Measurements on Tl6SI4 (P4/mnc) find a band gap of 2.04 eV.
Task: estimate the r2SCAN+rVV10 with independent particles and HSE06's gap, where absorption reaches 1 per μm result for Tl6SI4 in P4/mnc (on the r2SCAN+rVV10 structure).
Answer: calculated optical bandgap (E_g^opt) 2.22 eV

Measurements on SrAl2O4 (P21) find a band gap of 6.5 eV.
Q: What does r2SCAN with independent particles and HSE06's gap, where absorption reaches 1 per μm give for monoclinic SrAl2O4 (on the r2SCAN structure) (remark: by direct transitions alone, 0.65 eV above the indirect gap)?
A: The calculated optical bandgap (E_g^opt) is 6.60 eV.

As measured, CdSiP2 (I-42d) has a band gap of 2.15 eV (chalcopyrite).
Task: estimate the G0W0 and the Wannier-Mott model, for the lowest exciton, which may be dark or indirect result for chalcopyrite CdSiP2 (on the r2SCAN structure) (remark: with the binding by the Wannier–Mott model).
Answer: calculated optical bandgap (E_g^opt) 2.10 eV

Experiment gives Sb5O7I (P21/c) an optical gap of 3.3 eV (2MC, single crystal, 298 K, optical absorption edge).
Q: What does G0W0 and the Bethe-Salpeter equation, for the lowest exciton, which may be dark or indirect give for α-Sb5O7I (on the r2SCAN+rVV10 structure)?
A: The calculated optical bandgap (E_g^opt) is 3.91 eV.

Q: What does r2SCAN+rVV10 with independent particles and HSE06's gap, where absorption reaches 1 per μm give for K2AgIn3Se6 in C2/c (on the r2SCAN+rVV10 structure)?
A: The calculated optical bandgap (E_g^opt) is 2.14 eV.

As measured, NaSbS2 (C2/c) has an optical gap of 1.73 eV (at room temperature, by diffuse reflectance, on a powder).
Task: estimate the G0W0 and the Wannier-Mott model, for the lowest exciton, which may be dark or indirect result for monoclinic NaSbS2 in C2/c (on the r2SCAN structure) (remark: with the binding by the Wannier–Mott model).
Answer: calculated optical bandgap (E_g^opt) 1.93 eV

Experimentally, RbPb2Br5 (I4/mcm) has an optical gap of 3.47 eV (polarized optical absorption edge).
Q: What does G0W0 and the Bethe-Salpeter equation, for the lowest exciton, which may be dark or indirect give for RbPb2Br5 in I4/mcm (on the r2SCAN+rVV10 structure) (remark: estimated for the indirect exciton, with the direct one at 4.51 eV)?
A: The calculated optical bandgap (E_g^opt) is 4.36 eV.

In the lab, Cs3Sb2Br9 (P-3m1) shows an optical gap of 2.31 eV (layered vacancy-ordered perovskite, powder, UV-vis reflectance).
Task: estimate the r2SCAN+rVV10 with independent particles and HSE06's gap, where absorption reaches 1 per μm result for Cs3Sb2Br9 in P-3m1 (on the r2SCAN+rVV10 structure).
Answer: calculated optical bandgap (E_g^opt) 2.43 eV

As measured, Hg3AsS4Cl (P63mc) has an optical gap of 2.41 eV (taken as an indirect gap, at room temperature, from a Tauc plot of absorption, on a single crystal).
Task: estimate the G0W0 and the Bethe-Salpeter equation, for the lowest exciton, which may be dark or indirect result for Hg3AsS4Cl in P6_3mc (on the r2SCAN structure) (remark: estimated for the indirect exciton, with the direct one at 2.80 eV).
Answer: calculated optical bandgap (E_g^opt) 2.36 eV

In the lab, Li2ZnSnSe4 (Pc) shows a band gap of 2.0 eV (monoclinic).
Task: estimate the G0W0 and the Wannier-Mott model, for the lowest exciton, which may be dark or indirect result for Li2ZnSnSe4 in Pc (on the r2SCAN structure) (remark: with the binding by the Wannier–Mott model).
Answer: calculated optical bandgap (E_g^opt) 3.01 eV

Q: What does r2SCAN with independent particles and HSE06's gap, where absorption reaches 1 per μm give for pyrochlore Y2Ti2O7 in Fd-3m (on the r2SCAN structure)?
A: The calculated optical bandgap (E_g^opt) is 4.52 eV.

Task: estimate the r2SCAN with independent particles and HSE06's gap, where absorption reaches 1 per μm result for orthorhombic SrZrO3 in Pnma (on the r2SCAN structure).
Answer: calculated optical bandgap (E_g^opt) 5.49 eV

In experiments on K2ZnSn2Se6 (tetragonal), the band gap is 1.71 eV.
Q: What does G0W0 and the Bethe-Salpeter equation, for the lowest exciton, which may be dark or indirect give for K2ZnSn2Se6 in P4/ncc (on the r2SCAN+rVV10 structure) (remark: estimated for the indirect exciton, with the direct one at 2.82 eV)?
A: The calculated optical bandgap (E_g^opt) is 2.75 eV.

Q: What does r2SCAN+U with independent particles and HSE06's gap, where absorption reaches 1 per μm give for T′-Nd2CuO4 in I4/mmm (on the r2SCAN+U structure) (remark: by direct transitions alone, 0.88 eV above the indirect gap; 4f levels left out)?
A: The calculated optical bandgap (E_g^opt) is 3.21 eV.

Experiment gives Ag2In2GeSe6 (Cc) an optical gap of 1.59 eV (single crystal, 200 K).
Q: What does r2SCAN+rVV10 with independent particles and HSE06's gap, where absorption reaches 1 per μm give for Ag2In2GeSe6 in Cc (on the r2SCAN+rVV10 structure)?
A: The calculated optical bandgap (E_g^opt) is 1.65 eV.

Measurements on NaH3Se2O6 (P21/c) find an optical gap of 4.9 eV (single crystal, 298 K, approximate value, optical absorption edge).
Q: What does G0W0 and the Bethe-Salpeter equation, for the lowest exciton, which may be dark or indirect give for NaH3Se2O6 in P2_1/c (on the r2SCAN structure) (remark: estimated for the indirect exciton, with the direct one at 5.72 eV)?
A: The calculated optical bandgap (E_g^opt) is 5.57 eV.